DFT results

rhombohedral ordered Bi$_2$S$_{1.5}$Te$_{1.5}$ (R3m, No. 160) was studied in LDA, where its computed E$_g$^dir equals 0.369 eV. As measured, Bi2S1.5Te1.5 (alloy, R-3m) has a band gap of 0.2 eV (ARPES at 10-80 K).
tetragonal barium tungsten oxide (ε_[001] = -1.2%, uniaxial) was studied in WC, where its computed E$_g$^dir equals 4.717 eV.
monoclinic In$_2$PbCl$_2$Br$_2$ (C2/m, No. 12) ((001) plane strained biaxially by -1.2%) was studied in optB88-vdW, where its computed E$_g$^dir equals 1.861 eV.
MgSc2S4 (Fd-3m) (+3% uniaxial strain along [001]) was studied in PBEsol, where its computed E$_g$^dir equals 1.428 eV. In experiments on unstrained MgSc2S4 (Fd-3m), the band gap is 3.0 eV (powder, 300 K, optical).
tetragonal LiSr$_2$AuO$_4$ (P4/mmm, No. 123) was studied in B3PW91, where its computed E$_g$^dir equals 3.283 eV.
Within HSE06, monoclinic MgSn$_3$PbSe$_5$ (Cm, No. 8) (ε_[001] = +1%, uniaxial) is found to have a computed E$_g$^dir of 0.933 eV.
cubic calcium pyrotantalate (Ca$_2$Ta$_2$O$_7$) (Fd-3m, No. 227) ((001) biaxial strain, ε$_∥$ = +2%, ε$_⊥$ = 0) was studied in HSE06, where its computed E$_g$^dir equals 3.697 eV, its reciprocal of the direction-averaged inverse hole effective mass equals 1.787 m0, its E$_{strain}$ equals 11.59 meV/atom and its mean biaxial stress (tension positive) equals 7.316 GPa.
Within HSE06+D3, rhombohedral Cu$_2$TeI$_6$ (R-3, No. 148) is found to have a computed E$_g$^dir of 2.147 eV, a reciprocal of the direction-averaged inverse hole effective mass of 0.803 m0, a polycrystalline shear modulus in the Voigt-Reuss-Hill approximation of 5.20 GPa, a polycrystalline Young's modulus (Hill) of 12.84 GPa, a single-crystal elastic constant C11 of 29.29 GPa and a single-crystal elastic constant C12 of 9.09 GPa.
Within PBEsol, Ge2As2Te5 (P-3m1) is found to have a computed E$_g$^dir of 0.369 eV.
Within HSE06, tetragonal ordered W$_{0.75}$Mo$_{0.25}$O$_3$ (I4mm, No. 107) is found to have a computed E$_g$^dir of 1.448 eV and a median photon energy of the optical transitions of 5.810 eV.
BaCaMg4As4 (Cmme) was studied in LDA, where its computed E$_g$^dir equals 0.721 eV.
Within HSE06, triclinic KPH (P1, No. 1) (ε_[100] = +1.5%, uniaxial) is found to have a computed E$_g$^dir of 2.911 eV.
Within LC-ωPBE, Al2SbBi (P-4m2) is found to have a computed E$_g$^dir of 5.433 eV.
monoclinic In$_3$PAsSb (Pm, No. 6) (ε_[100] = -2.4%, uniaxial) was studied in B1WC, where its computed E$_g$^dir equals 0.325 eV and its median photon energy of the optical transitions equals 3.954 eV.
LuBiC3N6 (R3) (+1% biaxial strain in the (0001) plane) was studied in r²SCANh, where its computed E$_g$^dir equals 4.044 eV.
Within HSE06, Ru2As2TeSe (P-1) (on the lattice of Fe2As2TeSe) is found to have a computed E$_g$^dir of 1.839 eV.